First-principles data

According to r2SCAN, NiAg2CuIn2 [P3m1] (-4.5% biaxial strain in the (0001) plane) has a lattice constant a of 4.307 Å, a lattice constant c of 5.979 Å, a density of 9.814 g/cm³, a mean distance to the nearest neighbour of 2.650 Å, a shortest distance from Ag to its first shell of neighbours of 2.697 Å and a longest distance from Ag to its first shell of neighbours of 3.347 Å.

At the r2SCAN+D3(BJ) level, C4H6 [C2/m] (-2.25% biaxial strain in the (001) plane) (remark: doubtful) shows a lattice constant a of 7.151 Å, a lattice constant b of 6.055 Å and a lattice constant c of 4.024 Å. Experimentally, C4H6 (C2/m) has a = 7.159, b = 6.455, c = 4.078 Å (5 K, high-resolution neutron powder diffraction, on the paper's own axes).

At the r2SCAN level, Sc2C [P-3m1] shows a lattice constant a of 3.329 Å, a lattice constant c of 5.664 Å, a density of 3.113 g/cm³ and a mean distance to the nearest neighbour of 2.284 Å.

At the r2SCAN level, Pt$_2$K$_4$Te$_3$Se [Cm] shows a lattice constant a of 8.780 Å, a lattice constant b of 10.19 Å, a lattice constant c of 7.858 Å, a density of 5.340 g/cm³, a mean distance to the nearest neighbour of 2.924 Å and a β of the conventional cell of 116.9 °.

According to r2SCAN, body-centered tetragonal indium has a lattice constant a of 3.294 Å, a lattice constant c of 4.844 Å, a density of 7.255 g/cm³, a mean distance to the nearest neighbour of 3.294 Å and a shortest distance from In to another atom of 3.294 Å. In the lab, In (I4/mmm) shows a = 4.598 Å (tetragonal, 298 K, face-centred cell) and a density of 7.31 g/cm³ (A6, 298 K).

According to r2SCAN+D3(BJ), Pb$_4$H$_6$Cl$_{10}$Si$_4$ [P$\bar{1}$] (ε_[100] = -1.2%, uniaxial) has a lattice constant a of 6.718 Å, a lattice constant b of 9.567 Å, a lattice constant c of 9.810 Å, a density of 3.545 g/cm³, a mean distance to the nearest neighbour of 1.935 Å and a shortest distance from Pb to its first shell of neighbours of 1.764 Å.

According to r2SCAN, IrMn$_3$ [Pm$\bar{3}$m] has a lattice constant a of 3.921 Å, a density of 9.833 g/cm³ and a mean distance to the nearest neighbour of 2.773 Å. As measured, it has a = 3.82 Å (cubic, paramagnetic state) and a density of 11070 kg/m³ (L12 (AuCu3 type)).

According to HSE06, HgPb$_5$Se$_6$ [C2/m] (-0.75% equibiaxial strain in (001)) has a lattice constant a of 7.436 Å, a lattice constant b of 12.77 Å, a lattice constant c of 7.584 Å, a density of 8.374 g/cm³, a mean distance to the nearest neighbour of 2.948 Å and a shortest distance from Pb to its first shell of neighbours of 2.978 Å.

According to r2SCAN+D3(BJ), TiHfS$_2$Se$_2$ [P$\bar{3}$m1] (-1% equibiaxial strain in (0001)) has a lattice constant a of 3.549 Å, a lattice constant c of 11.90 Å, a density of 5.739 g/cm³, a mean distance to the nearest neighbour of 2.538 Å, a shortest distance from Hf to its first shell of neighbours of 2.622 Å and a longest distance from Hf to its first shell of neighbours of 2.622 Å.

According to r2SCAN+D3(BJ), C$_5$H$_5$BO$_4$ [P2$_1$/c] (-2.4% equibiaxial strain in (001)) has a lattice constant a of 3.521 Å, a lattice constant b of 13.84 Å, a lattice constant c of 11.38 Å, a density of 1.688 g/cm³, a mean distance to the nearest neighbour of 1.142 Å and a shortest distance from B to its first shell of neighbours of 1.353 Å. In the lab, C5H5BO4 (P21/c) shows a = 3.66, b = 14.252, c = 11.447 Å (100 K, on the paper's own axes).

According to PBEsol, MnAl [P4/mmm] has a lattice constant a of 2.726 Å, a lattice constant c of 3.437 Å, a density of 5.325 g/cm³, a mean distance to the nearest neighbour of 2.583 Å, a shortest distance from Mn to its first shell of neighbours of 2.583 Å and a longest distance from Mn to its first shell of neighbours of 2.726 Å. When it is measured, a = 2.77, c = 3.54 Å (τ, tetragonally distorted CsCl type). When MnAl (τ (L1_0), P4/mmm) is measured, the density is 5.2 g/cm³.

At the PBEsol level, GaMnPd$_2$ [Fm$\bar{3}$m] shows a lattice constant a of 6.097 Å, a density of 9.889 g/cm³, a mean distance to the nearest neighbour of 2.640 Å, a shortest distance from Mn to its first shell of neighbours of 2.640 Å and a longest distance from Mn to its first shell of neighbours of 2.640 Å. When it is measured, a = 6.164 Å (130 K, powder X-ray diffraction).

At the r2SCAN+D3(BJ) level, SnSSe [P63mc] shows a lattice constant a of 3.742 Å, a lattice constant c of 12.22 Å, a density of 5.149 g/cm³, a mean distance to the nearest neighbour of 2.628 Å, a shortest distance from S to its first shell of neighbours of 2.600 Å and a longest distance from S to its first shell of neighbours of 2.600 Å.

According to r2SCAN, delta-AuSn [P63/mmc] has a lattice constant a of 4.360 Å, a lattice constant c of 5.587 Å, a density of 11.40 g/cm³, a mean distance to the nearest neighbour of 2.836 Å, a shortest distance from Au to its first shell of neighbours of 2.793 Å and a longest distance from Au to its first shell of neighbours of 2.879 Å. When it is measured, a = 4.31, c = 5.5 Å (NiAs type, composition may deviate from nominal) and the density is 11.74 g/cm³ (δ, NiAs type).

At the r2SCAN level, Mg$_4$S$_2$SeTe [P$\bar{4}$m2] shows a lattice constant a of 4.206 Å, a lattice constant c of 11.74 Å, a density of 2.943 g/cm³ and a mean distance to the nearest neighbour of 2.526 Å.

According to r2SCAN, SnAuAs [C2] has a lattice constant a of 7.823 Å, a lattice constant b of 6.537 Å, a lattice constant c of 6.649 Å, a density of 8.584 g/cm³, a mean distance to the nearest neighbour of 2.555 Å and a β of the conventional cell of 117.3 °.

According to HSE06+D3, CAl$_4$Cl$_6$O [R3m] (under 0.5 GPa pressure) has a lattice constant a of 12.44 Å, a lattice constant c of 7.011 Å, a density of 1.849 g/cm³, a mean distance to the nearest neighbour of 1.944 Å, a shortest distance from O to its first shell of neighbours of 1.132 Å and a longest distance from O to its first shell of neighbours of 1.132 Å.

According to HSE06, Cd$_3$Mg$_2$Se$_4$Te [Imm2] has a lattice constant a of 4.366 Å, a lattice constant b of 4.367 Å, a lattice constant c of 30.61 Å, a density of 4.719 g/cm³ and a mean distance to the nearest neighbour of 2.645 Å.

At the r2SCAN level, Mo$_3$W [Fm$\bar{3}$m] (under 5 GPa pressure) shows a lattice constant a of 6.275 Å, a density of 12.68 g/cm³, a mean distance to the nearest neighbour of 2.717 Å and a mean distance from the W site to its 8 nearest neighbours of 2.717 Å.

At the r2SCAN+D3(BJ) level, Bi$_2$AsSe$_2$ [C2/m] (under 4 GPa pressure) shows a lattice constant a of 10.82 Å, a lattice constant b of 4.075 Å, a lattice constant c of 12.54 Å, a density of 8.502 g/cm³, a mean distance to the nearest neighbour of 2.649 Å and a shortest distance from Bi to its first shell of neighbours of 2.663 Å.

According to HSE06+D3, sulfur [C2/c] has a lattice constant a of 12.84 Å, a lattice constant b of 10.53 Å, a lattice constant c of 8.719 Å, a density of 1.897 g/cm³, a mean distance to the nearest neighbour of 2.027 Å and a β of the conventional cell of 107.9 °. As measured, S (S8 molecular solid, Fddd) has a density of 2.07 g/cm³ (298 K).

At the HSE06 level, ZrSr$_2$O$_2$S$_2$ [I4/mmm] shows a lattice constant a of 4.186 Å, a lattice constant c of 15.42 Å, a density of 4.457 g/cm³ and a mean distance to the nearest neighbour of 2.476 Å.

According to r2SCAN+D3(BJ), orpiment (arsenic trisulfide) (-2% equibiaxial strain in (010)) has a lattice constant a of 4.194 Å, a lattice constant b of 9.708 Å, a lattice constant c of 11.93 Å, a density of 3.582 g/cm³, a mean distance to the nearest neighbour of 2.260 Å and a shortest distance from S to its first shell of neighbours of 2.246 Å. As measured, As2S3 (monoclinic alpha (orpiment), P21/c) has a = 4.263, b = 9.606, c = 12.184 Å (300 K, P21/c setting, synchrotron powder XRD, on the paper's own axes). As measured, unstrained As2S3 (monoclinic, P21/c) has a density of 3.43 g/cm³.

According to rVV10, CrBiCl$_6$ [C2] (moments aligned in the same direction) has a lattice constant a of 6.563 Å, a lattice constant b of 11.42 Å, a lattice constant c of 6.149 Å, a density of 3.658 g/cm³ and a mean distance to the nearest neighbour of 2.427 Å.